Computed values

When a sheet of InSb3Te6 (Cm) (2 layers) is calculated with r2SCAN+D3(BJ), the calculated smallest direct gap is 0.584 eV.
We ran DFT (r2SCAN) on the (10-10) facet of hcp strontium (7.2 Å thin film) and found that its mean distance to the nearest neighbour is 4.147 Å, its distance between the film's outermost nuclei is 4.847 Å and its shortest distance between two atoms is 4.147 Å.
We ran DFT (LDA) on HfMoZrTiO8 (P2) and found that its net moment is 0.16 μB per atom.
We ran PET-MAD-S 1.6 (machine-learned potential) on CdZn3S2SeTe (Cm) and found that its volume is 23.9 Å³ per atom.
We ran DFT (r2SCAN) on phosphorus on the sulfur site (P_S) in zirconium carbosulfide MAX phase (1 in every 8 substituted) and found that its density of states within about 0.4 eV of the Fermi level is 0.215 states/eV per atom.
When reidite (zirconium silicate) is calculated with DFT-PBEsol, the volume is 9.8 Å³ per atom. In experiments on ZrSiO4 (I41/a), the volume is 9.81 Å³/atom (diffraction).
We ran MACE-MPA-0 (machine-learned potential) on Sc2GeSiO7 (Cm) and found that its energy of formation is -3.02 eV per atom.
When indium monosulfide (InS) (P63/mmc) is calculated with hybrid DFT (HSE06), the calculated smallest direct gap is 1.693 eV. Experiment gives InS (orthorhombic, Pnnm) a smallest direct gap of 2.58 eV (single crystal, 10 K, optical absorption).
We ran vdW-DF-C09 on a neutral fluorine interstitial defect (F_i) in HgCdSe2 (P-4m2) (32-atom supercell, elemental reference states) (remark: doubtful: it includes the strain energy of another functional's geometry) and found that its defect formation energy is -1.98 eV.
When the (100) facet of AuPS4 (I-4) (16.4 Å thin film) is calculated with DFT-PBE, the ionization potential is 5.68 eV.
We ran hybrid DFT (HSE06) on the (10-10) facet of wurtzite magnesium oxide (P63mc) (8.6 Å thin film) and found that its calculated band gap is 4.33 eV. In the lab, bulk MgO (rock-salt, Fm-3m) shows a band gap of 7.8 eV (approximate).
We ran HSE06@PBE on HfGeO4 (Cmmm) and found that its calculated band gap is 3.35 eV.
We ran DFT (r2SCAN) on cobalt on the germanium site (Co_Ge) in wurtzite germanium carbide (1 in every 24 substituted) and found that its net spin moment of the cell is 1 μB and its largest spin moment on one atom is 0.791 μB.
We ran PBE+U on NiNaKF6 (F-43m) (remark: doubtful) and found that its hole mass (harmonic mean over directions) is 4.291 m_e.
We ran DFT (LDA) on PtNi3Si4 (Amm2) and found that its density of states within about 0.4 eV of the Fermi level is 0.276 states/eV per atom.
We ran DFT-PBEsol on the (010) surface of Zr2NiZnAl2 (C2/m) (5.7 Å film) and found that its density of states within about 0.2 eV of the Fermi level is 0.836 states/eV per atom.